First-principles data

Y2Ga4ScAlN8 (Amm2), -3% uniaxial strain along [001]
functional: r2SCAN
computed energy gap: 1.81 eV

PbSnO₃ (lead metastannate) (#148), external pressure of 10 GPa
functional: SCAN0
computed energy gap: 4.50 eV
experimental value: PbSnO3 (Fd-3m) at ambient pressure: band gap = 2.8 eV (powder, UV-vis diffuse reflectance)